r2SCAN-L predicts that gallium arsenide (GaAs) has a lattice parameter a of 5.693 Å. Measurements on it find a = 5.646 Å (zincblende, 298 K). AM05 gives Tl4Nb2S11 [P-1] a lattice parameter a of 8.026 Å, a length of lattice vector b of 9.047 Å, a lattice constant c of 13.214 Å, a lattice angle α of 72.51 °, a β angle of 89.27 ° and an angle between the a and b axes of 84.99 °. AM05 gives chalcopyrite MgSiP2 [I-42d] a lattice parameter a of 5.736 Å and a lattice constant c of 10.111 Å. Experiment gives it a = 5.72, c = 10.12 Å (chalcopyrite, 298 K). RPBE predicts that rock salt ytterbium phosphide has a lattice parameter a of 5.686 Å. When it is measured, a = 5.551 Å (diffraction). PBE0 gives C14 HfMn2 [P63/mmc] a lattice parameter a of 5.407 Å and a lattice constant c of 8.618 Å. Experiment gives it a = 4.995, c = 8.213 Å (MgZn2 type, X-ray powder diffraction). r2SCAN0 gives LaCuOSe [P4/nmm] a lattice parameter a of 4.054 Å and a lattice constant c of 8.842 Å. Experiment gives it a = 4.067, c = 8.797 Å (powder, X-ray diffraction). r2SCAN0 predicts that Mg2Cu [Fddd] has a lattice parameter a of 5.247 Å, a length of lattice vector b of 9.011 Å and a lattice constant c of 18.179 Å. Experiment gives it a = 5.29, c = 18.33 Å (on the paper's own axes). optB88-vdW predicts that Cd3As2 [I41/acd] has a lattice parameter a of 12.816 Å and a lattice constant c of 25.871 Å. Experimentally, it has a = 12.633, c = 25.427 Å (low-temperature tetragonal, ordered defect antifluorite, single crystal, 100 K, single-crystal X-ray diffraction). optB88-vdW gives chalcopyrite zinc tin arsenide a lattice parameter a of 5.923 Å and a lattice constant c of 11.904 Å. Experiment gives it a = 5.851, c = 11.704 Å (chalcopyrite, 298 K). revPBE+D3 predicts that tetragonal thallium monoselenide has a lattice parameter a of 7.965 Å and a lattice constant c of 7.024 Å. Experiment gives it a = 8.02, c = 7 Å. vdW-DF-cx predicts that orthorhombic CsLu7Se11 [Cmce] has a lattice parameter a of 15.765 Å, a length of lattice vector b of 13.767 Å and a lattice constant c of 19.396 Å. When it is measured, a = 15.849, b = 13.858, c = 19.509 Å (293 K, diffraction, on the paper's own axes). DFT-PBE gives AlB2-type manganese diboride a lattice parameter a of 2.998 Å and a lattice constant c of 2.950 Å. Experiment gives it a = 3.009, c = 3.037 Å (hexagonal). PBE+D3 gives monoclinic praseodymium calcium oxyborate (Ca4PrO(BO3)3) [Cm] a lattice parameter a of 8.141 Å, a length of lattice vector b of 16.025 Å, a lattice constant c of 3.614 Å and a β angle of 101.32 °. In experiments on it, a = 8.135, b = 16.067, c = 3.602 Å (295 K, powder XRD, on the paper's own axes). DFT-r2SCAN gives LuNi2B2C [I4/mmm] a lattice parameter a of 3.439 Å and a lattice constant c of 10.551 Å. When it is measured, a = 3.463 Å (298 K). optB86b-vdW gives cubic Ni2SnZr [Fm-3m] a lattice parameter a of 6.269 Å. Measurements on it find a = 6.27 Å (MnCu2Al type (Heusler), X-ray powder diffraction). vdW-DF-cx gives orthorhombic B4Cr3 [Immm] a lattice parameter a of 2.931 Å, a length of lattice vector b of 2.897 Å and a lattice constant c of 12.975 Å. Experiment gives B4Cr3 (Immm) a = 2.952, b = 2.986, c = 13.02 Å (diffraction, on the paper's own axes).